trigonal C2Si (space group P3m1) | r²SCAN | calculated E_gap 1.63 eV
rhombohedral lanthanum tungsten oxide La2WO6 (space group R-3), (11-20) facet, 6.4 Å film | HSE06@PBE | calculated E_gap 4.95 eV
zincblende AlAs, (110) facet, 4.0 Å film | HSE06@PBE | calculated E_gap 2.72 eV; vs measured: bulk AlAs (zincblende, F-43m): band gap = 2.15 eV (298 K)
Ga5P2As3 (space group Cm) | HSE06@PBE | calculated E_gap 1.81 eV; vs measured: GaAs0.6P0.4 (alloy, F-43m): band gap = 1.91 eV (300 K)
rhombohedral SnSb2Te4 (space group R-3m), isolated sheet, 2 layers | rev-vdW-DF2 | calculated E_gap 0.34 eV
orthorhombic ordered ZnS0.5Se0.5 (space group Pmc2_1), (010) facet, 20.5 Å film | DFT-LDA | calculated E_gap 1.81 eV
monoclinic SnPI (space group Cm) | PBE0@PBE | calculated E_gap 1.57 eV
tetragonal magnesium lead titanium oxide MgPbTi2O6 (space group I4mm) | HSE | calculated E_gap 3.40 eV
rhombohedral strontium nitride Sr2N (space group R-3m), (11-20) facet, 3.8 Å film | r²SCAN | calculated E_gap 0.00 eV
ZrS2 (space group P-3m1), sheet, 5 layers | PBE+D3(BJ) | calculated E_gap 0.83 eV; vs measured: bulk ZrS2 (1T octahedral layered, P-3m1): band gap = 1.68 eV
monoclinic PtHfS2Se2 (space group Pm), isolated sheet, 1 layer | GLLB-SC | calculated E_gap 1.11 eV
tetragonal Hf2Pd intermetallic (space group I4/mmm), (110) facet, 9.2 Å film | r²SCAN | calculated E_gap 0.00 eV
orthorhombic ordered Sn0.5Ge0.5O2 (space group Cmmm), (010) facet, 6.6 Å film | GGA-PBEsol | calculated E_gap 1.34 eV
monoclinic ordered Ta0.8Nb0.2C (space group C2/m), (100) facet, 18.3 Å film | vdW-DF-C09 | calculated E_gap 0.00 eV
cubic AlN (space group F-43m), (110) facet, 7.8 Å film | WC | calculated E_gap 2.33 eV; vs measured: bulk AlN (zincblende, F-43m): band gap = 5.4 eV (298 K)
rhombohedral Ga2NP (space group R3m) | GGA-PBEsol | calculated E_gap 0.00 eV